With DFT-PBE, we obtain for an Au_{Cd} center in Cd1 In2 Li4 Pd1 (R3m) (site fraction 1/4) an a of 4.627 Å, a lattice parameter c of 22.84 Å, an average of the 14 shortest interatomic distances from the doping site of 3.017 Å and a volumetric strain based on volume per atom of -1.346 %.
With DFT-PBE, we obtain for the (001) face of Hf1 Pd1 Si1 (Pnma) (3.8-Å-thick slab) (remark: doubtful: it includes the strain energy of another functional's geometry) a surface energy per unit area of 2.16 J/m².
With DFT-PBE, we obtain for a Bi_{K}⁰ center in α-NaFeO2-type KBiS2 (cell size N_atoms = 28) an avg. 1NN radial relaxation around the defect (+ outward, − inward) of -0.193 Å and a largest atomic shift in the host crystal of 0.203 Å.
Calculations on the (110) face of zinc-blende GaP (F-43m) (11.7-Å-thick slab) with WC yield a calculated band gap E_g of 1.05 eV. In the lab, bulk GaP (zincblende, F-43m) shows a band gap of 2.2 eV (300 K).
Calculations on a Si_{As} center (site 2 of 2) in Al6 As2 P3 Sb1 (P3m1) (25% Si doping) with DFT-PBE yield an a of 3.997 Å, a lattice parameter c of 20.05 Å, an average of the 4 shortest interatomic distances from the doping site of 2.484 Å and a volumetric strain based on volume per atom of -0.170 %.
With SevenNet-0+D3(BJ) (machine-learned potential), we obtain for β-quartz GeO2 (P6222) a cell volume per atom of 16.5 Å³ per atom. In the lab, GeO2 (P42/mnm) shows a volume of 9.22 Å³/atom (diffraction).
Calculations on the (110) face of tetragonal SrC2 (5.8-Å-thick slab) with DFT (r2SCAN) yield an ionization energy of 4.85 eV.
With DFT (r2SCAN), we obtain for the (110) face of Co1 Cu2 Ni1 (Pmmm) (4.1-Å-thick slab) a work function Φ of 4.90 eV.
With DFT-PBE, we obtain for the (001) face of Ge5 Mo1 Si1 W2 (C2) (6.7-Å-thick slab) a work function Φ of 4.45 eV.
With DFT-PBE, we obtain for Ag3 Pd1 Zn4 (R-3m) (remark: doubtful: it includes the strain energy of another functional's geometry) a formation enthalpy of -0.12 eV atom⁻¹.
With DFT (LDA), we obtain for FeCoPtNi (Pmmm) a DOS near E_F (about ±0.4 eV) of 0.958 states/eV per atom, a spin polarisation near the Fermi level of -29.12 % and a max. atomic spin moment m_s of 2.744 μB.
Calculations on a 2D form of Ge1 Se2 Sn1 (Pmc21) (2-layer) with DFT (LDA) yield a directionally averaged hole effective mass (harmonic mean) of 0.249 m_0.
With PET-OMat-S (machine-learned potential), we obtain for Cs2 Ni3 Se4 (Fmmm) a formation enthalpy of -0.66 eV atom⁻¹.
With DFT (r2SCAN), we obtain for the (010) surface of Ga2AlAs3 (Imm2) (6.0 Å film) an electron affinity of 4.94 eV.
Calculations on C4 Ta3 Zr1 (Pm-3m) with PET-OMAD-S (machine-learned potential) yield a cell volume per atom of 11.3 Å³ per atom.
With DFT-PBEsol, we obtain for the (010) surface of La2OS2 (Pnma) (8.1 Å film) an average nearest-neighbor distance ⟨d_NN⟩ of 2.488 Å, a distance between the top and bottom atomic planes of the slab of 6.450 Å and a minimum atomic pair distance r_min of 2.175 Å.
Calculations on Al1 B3 N4 (Amm2) with HSE06@PBE yield a calculated widest band gap in the vicinity of the Fermi level of 4.619 eV and a calculated electronic gap between occupied and empty levels of 4.619 eV.
With DFT-PBEsol, we obtain for the (110) surface of beta-HgS (F-43m) (4.2 Å film) a surface energy per unit area of 0.18 J/m².
With PBE0@PBE, we obtain for a 2D form of Mo1 S1 Se1 (P-3m1) (5-layer) (remark: doubtful) an electron affinity of 3.92 eV.
Calculations on Fe6 Ir1 Ni3 Ru2 (Cmmm) with SevenNet-l3i5 (machine-learned potential) yield a cell volume per atom of 12.2 Å³ per atom.
Calculations on chalcopyrite CuGaSe2 with PET-OMAD-S (machine-learned potential) yield a cell volume per atom of 21.5 Å³ per atom. Experimentally, it has a volume of 21.76 Å³/atom (293 K, diffraction).
Calculations on Ca1 O3 S1 (Pnma) with DFT-PBE yield a directionally averaged hole effective mass (harmonic mean) of 2.598 m_0.
Calculations on MoO3 (Pm-3m) with DFT-PBE yield a cell volume per atom of 14.0 Å³ per atom. Experiment gives MoO3 (Pnma) a volume of 12.68 Å³/atom (diffraction).
With HSE06@PBE, we obtain for the (0001) surface of A-type Y2O3 (P-3m1) (17.3 Å film) an electron affinity of 1.58 eV. Experimentally, Y2O3 (Ia-3) has an electron affinity of 1.84 eV.
Calculations on wurtzite CdS (P63mc) with HSE06@PBE yield a calculated minimum direct band gap of 2.125 eV. In the lab, it shows a band gap of 2.5 eV.
Calculations on Ag1 In1 Sn1 (Cm) with PBE+D3(BJ) (remark: doubtful) yield an average Fermi velocity of 10.13 10⁵ m/s.
Calculations on Ti2PtZn (P4mm) with MACE-MPA-0 (machine-learned potential) yield a single-crystal elastic constant C44 of 88.25 GPa and a Hill-averaged Poisson ratio of 0.331.
Calculations on a Hg_{In} center in Fe1 In2 Mn1 O6 (P-6m2) (site fraction 1/6) with hybrid DFT (HSE06) (remark: not the ground state) yield a net μ_spin per cell of 26 μB and a max. atomic spin moment m_s of 3.894 μB.
With DFT (LDA), we obtain for a V_{O}⁰ center (4-fold site) in O3 Si1 Zn1 (R32) (cell size N_atoms = 40) a calculated widest band gap in the vicinity of the Fermi level of 2.760 eV and a calculated electronic gap between occupied and empty levels of 2.760 eV.
With hybrid DFT (HSE06), we obtain for NaLiNb2O6 (R3) a calculated band gap E_g of 4.57 eV.
With PBE0@PBE, we obtain for β-Ge3N4 a calculated band gap E_g of 4.05 eV.
Calculations on Hf1 N2 Zr1 (Pmmn) with PET-OMat-S (machine-learned potential) yield a frequency of the lowest Γ-point optical mode (negative values denote imaginary frequencies) of 128.3 cm^-1.